Computed values

Q: What does PBE give for Dy3Mn2B3C3 (P63/m)?
A: The a-axis lattice constant is 8.274 Å and the lattice parameter c is 4.922 Å.

In the lab, HgTe (F-43m) at ambient pressure shows a density of 8.081 g/cm³ (single crystal, 290 K). In the lab, HgTe (cF8, F-43m) at ambient pressure shows a = 6.45 Å.
Q: What does PBE give for coloradoite (mercury(II) telluride) (under 3 GPa)?
A: The a-axis lattice constant is 6.487 Å, the ρ is 7.985 g cm⁻³, the average nearest-neighbor distance is 2.809 Å, the d_min(Hg–first shell) is 2.809 Å, the longest center-to-vertex distance in the Hg coordination polyhedron is 2.809 Å and the ΔV/V_0 is -6.923 %.

Q: What does LDA give for GeSi₅ (C2/m) (-4.5% [010] uniaxial strain)?
A: The a-axis lattice constant is 14.40 Å, the b is 3.660 Å, the lattice parameter c is 9.254 Å, the ρ is 3.014 g cm⁻³, the average nearest-neighbor distance is 2.315 Å and the d_min(Ge–first shell) is 2.337 Å.

Q: What does PBEsol give for SrHfBi₂Sb₄ (P4/mmm)?
A: The a-axis lattice constant is 5.176 Å, the lattice parameter c is 8.111 Å, the ρ is 8.948 g cm⁻³, the average nearest-neighbor distance is 3.226 Å, the d_min(Bi–first shell) is 3.159 Å and the longest center-to-vertex distance in the Bi coordination polyhedron is 4.056 Å.

Task: estimate the PBE+D3(BJ) result for Hf3ZrS8 (C2/m).
Answer: a-axis lattice constant 23.81 Å, b 3.611 Å, lattice parameter c 6.245 Å, ρ 5.661 g cm⁻³, average nearest-neighbor distance 2.537 Å and cell angle beta (conventional cell) 105.2 degrees

Task: estimate the r2SCAN result for PtPdGeSi (Pm) (+0.8% [100] uniaxial strain).
Answer: a-axis lattice constant 5.718 Å, b 3.585 Å, lattice parameter c 6.123 Å, ρ 10.64 g cm⁻³, average nearest-neighbor distance 2.449 Å and d_min(Ge–first shell) 2.497 Å

Q: What does PBE give for ordered Mg₀.₅Zn₀.₅Te (P3m1) (biaxially strained by +2% in the (0001) plane)?
A: The a-axis lattice constant is 4.563 Å, the lattice parameter c is 7.292 Å, the ρ is 4.357 g cm⁻³, the average nearest-neighbor distance is 2.734 Å, the d_min(Zn–first shell) is 2.688 Å and the longest center-to-vertex distance in the Zn coordination polyhedron is 2.759 Å.

When unstrained CeRhIn5 (tetragonal HoCoGa5 type, P4/mmm) is measured, a = 4.653, c = 7.538 Å (single crystal, powder x-ray diffraction).
Q: What does PBE give for CeRhIn₅ (P4/mmm) (biaxially strained by -1.2% in the (001) plane)?
A: The a-axis lattice constant is 4.656 Å, the lattice parameter c is 7.647 Å, the ρ is 8.185 g cm⁻³, the average nearest-neighbor distance is 2.919 Å, the d_min(In–first shell) is 2.772 Å and the longest center-to-vertex distance in the In coordination polyhedron is 3.292 Å.

In experiments on WO3 (P21/c), a = 7.297, b = 7.528, c = 7.68 Å (monoclinic, powder, P21/n setting, XRD Rietveld refinement, on the paper's own axes) and the density is 7.16 g/cm³.
Task: estimate the PBE result for monoclinic tungstic oxide (P2₁/c).
Answer: a-axis lattice constant 7.731 Å, b 7.569 Å, lattice parameter c 7.845 Å, ρ 6.709 g cm⁻³, average nearest-neighbor distance 1.814 Å and cell angle beta (conventional cell) 90.00 degrees

Q: What does PBEsol give for ordered PbZr₀.₅Ti₀.₅O₃ (I4mm)?
A: The a-axis lattice constant is 5.669 Å, the lattice parameter c is 8.296 Å, the ρ is 8.090 g cm⁻³ and the average nearest-neighbor distance is 2.051 Å.

In experiments on MoPt (phase not stated) at ambient pressure, the density is 15.7 g/cm³ (approximate).
Q: What does PBEsol give for MoPt (P-6m2) (at 8 GPa)?
A: The a-axis lattice constant is 2.754 Å, the lattice parameter c is 4.449 Å, the ρ is 16.54 g cm⁻³, the average nearest-neighbor distance is 2.734 Å and the mean Mo-site bond distance (CN = 12) is 2.744 Å.

Task: estimate the LDA result for Nb₃CN₂ (R32).
Answer: a-axis lattice constant 5.110 Å, lattice parameter c 8.497 Å, ρ 8.264 g cm⁻³ and average nearest-neighbor distance 2.213 Å